Ni5W2O12 in P-31m by r2SCAN+U → atomic volume 10.5 Å³ per atom
antiperovskite Sr3SnO, spin-unpolarized by r2SCAN → atomic volume 27.3 Å³ per atom
Pd2OCl2 in I41/amd by r2SCAN → atomic volume 20.0 Å³ per atom
YBO3 in Cm by r2SCAN → atomic volume 10.8 Å³ per atom; vs observed: YBO3 (Cmcm): volume = 10.89 Å³/atom (diffraction)
Li2FeCl4 in Imma by r2SCAN → atomic volume 19.9 Å³ per atom
Sc3CoNi2Sb3 in I-4m2 by PBE → atomic volume 19.1 Å³ per atom
Ca2FeWO6 in P-1 by r2SCAN+U → atomic volume 11.8 Å³ per atom
LiFeCrF6 in P42nm by PBE → atomic volume 11.5 Å³ per atom
KTaF6 in Fm-3m by r2SCAN → atomic volume 23.6 Å³ per atom
Rb2P3 in Fmmm by LAK → atomic volume 32.0 Å³ per atom; vs observed: volume = 31.77 Å³/atom (diffraction)
ScCrS3 in Pnma by r2SCAN → atomic volume 17.6 Å³ per atom
LuMgBC2 in Cm by r2SCAN → atomic volume 12.9 Å³ per atom
Cs6PtSeI2 in P4/nmm by r2SCAN+rVV10 → atomic volume 46.5 Å³ per atom
SiH3Cl in Cmc21 by optB86b-vdW → atomic volume 16.6 Å³ per atom
Ca2NdMn6Si6 in I4/mmm by r2SCAN → atomic volume 17.6 Å³ per atom
NaLuW2O8 in P-3m1 by r2SCAN → atomic volume 16.4 Å³ per atom